DFT-PBEsol gives AlBN2 (P3m1) (remark: without LO-TO splitting) a top zone-centre optical mode of 1200 cm^-1.
DFT-PBE gives Cu3Au-type Ir3Zr ((001) in-plane biaxial strain of +0.5%) (remark: doubtful: differences from other cells or methods may come from unequal k-meshes, smearings or other settings; without LO-TO splitting) a top zone-centre optical mode of 199 cm^-1.
SevenNet-0+D3(BJ) (machine-learned potential) predicts that Hf2ZrS6 (R-3) (-1% biaxial strain in the (0001) plane) (remark: without LO-TO splitting) has a top zone-centre optical mode of 340 cm^-1.
DFT-PBEsol gives CoAgAl2 (P4/mmm) (+2% uniaxial strain along [001], other dimensions held) (remark: without LO-TO splitting) a top zone-centre optical mode of 342 cm^-1.
MACE-MPA-0 (machine-learned potential) gives orthorhombic MoNb (Cmmm, #65) (remark: without LO-TO splitting) a top zone-centre optical mode of 226 cm^-1.
DFT-PBE gives tetragonal PtRu2 (I4/mmm, #139) (remark: without LO-TO splitting) a top zone-centre optical mode of 258 cm^-1.
DFT-PBE gives B2 AlRu (Pm-3m, #221) (remark: without LO-TO splitting) a top zone-centre optical mode of 310 cm^-1.
DFT-PBEsol gives antifluorite Rb2S (remark: without LO-TO splitting) a top zone-centre optical mode of 145 cm^-1.
SevenNet-l3i5 (machine-learned potential) predicts that TaVSiGe (Pmm2) (remark: doubtful: it relaxed to a cell whose proportions differ from the given one's by over 8%; without LO-TO splitting) has a top zone-centre optical mode of 412 cm^-1.
DFT-PBE gives Si3C5 (P-43m) (-0.75% biaxial strain in the (001) plane) (remark: without LO-TO splitting) a top zone-centre optical mode of 895 cm^-1.
In experiments on unstrained MgS (Fm-3m), the highest zone-centre phonon is 240 cm⁻¹ (infrared spectroscopy). DFT-r2SCAN predicts that trigonal MgS (P3m1, #156) (+2% (0001) biaxial strain, out-of-plane dimension fixed) (remark: without LO-TO splitting) has a top zone-centre optical mode of 408 cm^-1.
DFT-PBEsol gives YAlN2 (C2/m) (remark: without LO-TO splitting) a top zone-centre optical mode of 711 cm^-1.
DFT-PBE gives In3AlPAs3 (Pm) (remark: without LO-TO splitting) a top zone-centre optical mode of 383 cm^-1.
DFT-PBE predicts that tetragonal AlCoCuPt (P4mm, #99) (remark: without LO-TO splitting) has a top zone-centre optical mode of 306 cm^-1.
PET-MAD-S 1.6 (machine-learned potential) predicts that Ge2SSe3 (C2) (-0.8% uniaxial strain along [001]) (remark: without LO-TO splitting) has a top zone-centre optical mode of 358 cm^-1.
MACE-MPA-0 (machine-learned potential) predicts that ZrTaSi2 (Pmmm) (remark: without LO-TO splitting) has a top zone-centre optical mode of 351 cm^-1.
PET-OMat-S (machine-learned potential) predicts that monoclinic ordered PbGe0.25Sn0.75 (P2, #3) (remark: without LO-TO splitting) has a top zone-centre optical mode of 179 cm^-1.
MACE-MPA-0 (machine-learned potential) gives hexagonal GeIn2O6Zn (P-6m2, #187) (remark: without LO-TO splitting) a top zone-centre optical mode of 727 cm^-1.
MACE-MPA-0 (machine-learned potential) gives orthorhombic SiTi (Cmmm, #65) ((010) in-plane biaxial strain of -1%) (remark: without LO-TO splitting) a top zone-centre optical mode of 393 cm^-1.
SevenNet-l3i5 (machine-learned potential) gives Ni7Ru (Im-3m) (remark: without LO-TO splitting) a top zone-centre optical mode of 270 cm^-1.
GFN1-xTB (tight binding) predicts that NbMoS2Se2 (P3m1) (remark: without LO-TO splitting) has a top zone-centre optical mode of 355 cm^-1.
DFT-r2SCAN predicts that GaAl2AsSb2 (Imm2) (at 1.5 GPa) (remark: without LO-TO splitting) has a top zone-centre optical mode of 362 cm^-1.
PET-MAD-S 1.6 (machine-learned potential) predicts that alpha-Ti ((0001) in-plane biaxial strain of +1.6%) (remark: without LO-TO splitting) has a top zone-centre optical mode of 196 cm^-1.
CHGNet 0.3.0 (machine-learned potential) gives trigonal AlAsGaSb (P3m1, #156) (at p = 1 GPa) (remark: without LO-TO splitting) a top zone-centre optical mode of 235 cm^-1.
Stillinger-Weber (force field) predicts that wurtzite CdSe (P63mc) (+1.5% biaxial strain in the (0001) plane, other dimensions held) (remark: without LO-TO splitting) has a top zone-centre optical mode of 253 cm^-1.
MACE-MPA-0+D3(BJ) (machine-learned potential) gives tetragonal MgO4Sn3 (P4mm, #99) (remark: without LO-TO splitting) a top zone-centre optical mode of 613 cm^-1.
MACE-MPA-0+D3(BJ) (machine-learned potential) gives HfPtS4 (P2/m) (-4.5% uniaxial strain along [001]) (remark: without LO-TO splitting) a top zone-centre optical mode of 348 cm^-1.
DFT-PBEsol gives an atomically thin sheet of HfIN (isotropic in-plane strain of -1%) (remark: without LO-TO splitting) a top zone-centre optical mode of 634 cm^-1.
PET-OMat-S (machine-learned potential) gives MgVCrO4 (Imma) (remark: without LO-TO splitting) a top zone-centre optical mode of 644 cm^-1.
SevenNet-l3i5 (machine-learned potential) predicts that tetragonal Ge3Si2Sn (I-4m2, #119) (remark: without LO-TO splitting) has a top zone-centre optical mode of 337 cm^-1.
MACE-MPA-0+D3(BJ) (machine-learned potential) predicts that Hf2SSe3 (P3m1) (+2% biaxial strain in the (0001) plane) (remark: without LO-TO splitting) has a top zone-centre optical mode of 287 cm^-1.
PET-OMat-S (machine-learned potential) predicts that rhombohedral ordered MnTe0.5Se0.5 (R-3m, #166) (remark: without LO-TO splitting) has a top zone-centre optical mode of 187 cm^-1.